Computed values

Q: What does r2SCAN meta-GGA give for H4FeO2Cl2 (No. 12) (uniaxial [001] strain of +3%)?
A: The magnetic moment is 0.4 μB/atom.
When unstrained H4FeO2Cl2 (C2/m) is measured, the saturation moment per atom is 0.4722 μB (in a saturating field, 4 K, static-field magnetization).

Task: estimate the DFT (PBEsol) result for ReTa4S10 (No. 8) (in the Ta4ReSe10 lattice).
Answer: magnetic moment 0.0 μB/atom